First-principles data

Crystal	Space group	System	experiment	Theory	Atomic volume [Å^3/atom]
orthorhombic CdHg3S2Se2	Cmm2	-	-	DFT-LDA	26.3
Ag2B2SeTe3	C2	-1.5% biaxial strain in the (001) plane	-	DFT-LDA	21.1
tetragonal Al2NiPt	P4/mmm	-	-	MACE-MPA-0 (machine-learned potential)	13.4
HfSc3Ta4Ga4	I4mm	-	-	hybrid DFT (HSE06)	19.3
monoclinic O8SnSr4Ti	C2/m	-	-	r²SCAN+D3(BJ)-ATM	14.1
rhombohedral GaO4ScZn	R3m	-0.75% biaxial strain in the (0001) plane	-	DFT (r2SCAN)	11.2
orthorhombic GeSi	Fmmm	-1% biaxial strain in the (001) plane	-	Tersoff (force field)	22.3
1T-TiSe2	P-3m1	-	volume = 21.60 Å³/atom (diffraction)	HSE06+D3(BJ)	20.2
orthorhombic F2Hg	Pnma	-	F2Hg (Fm-3m): volume = 14.17 Å³/atom (diffraction)	MS1	13.9
rhombohedral Cd2S3Se2Zn3	R3m	-	-	PET-MAD-S 1.6 (machine-learned potential)	23.0
CaF2	Fm-3m	+2% uniaxial strain along [110]	unstrained CaF2 (Fm-3m): volume = 13.58 Å³/atom (diffraction)	WC	13.4
triclinic AlGaHgSe3Te	P1	-	-	PET-OMAD-S+D3(BJ) (machine-learned potential)	25.6